## GaAlNSb in R3m
MACE-MPA-0 (machine-learned potential) results
remark: doubtful: it relaxed to a cell whose proportions differ from the given one's by over 8%
B0: 63 GPa

## SnGeSb4Te8 in Cm, +2% uniaxial deformation along [001], cell otherwise fixed
PBE results
E_strain: 2.156 meV atom⁻¹
tension-positive uniaxial stress: 0.939 GPa

## NiSi2 in Fm-3m
PBE results
electronic DOS in a window of about ±0.2 eV centered on the Fermi energy: 0.304 states/eV per atom
mean Fermi velocity ⟨vF⟩: 6.820 10⁵ m/s

## Nd9Mo4Fe in P63/mmc
PBE results
formation energy per atom: 0.26 eV/atom

## MnFePd3Ni3 in Amm2, +3% biaxial strain in the (001) plane, other dimensions held
RPBE results
computed band gap Eg: 0.00 eV

## Ni2GeSi in Pmm2
PET-OMat-S (machine-learned potential) results
Voigt–Reuss–Hill shear modulus: 47.69 GPa
VRH Young's modulus: 129.5 GPa
Hill-averaged Poisson ratio: 0.357
polycrystalline longitudinal sound velocity: 5.426 km s⁻¹
shear sound speed (polycrystalline): 2.556 km s⁻¹
Debye temperature from elastic wave velocities: 370.0 K

## cementite-type Pd3P, +0.8% strain applied along the [010] axis
revTPSS results
electronic DOS in a window of about ±0.4 eV centered on the Fermi energy: 0.385 states/eV per atom

## ZrPtSi in F-43m
PBEsol results
V/N: 18.7 Å³ per atom
experiment: ZrPtSi (Pnma): volume = 16.17 Å³/atom (295 K, diffraction)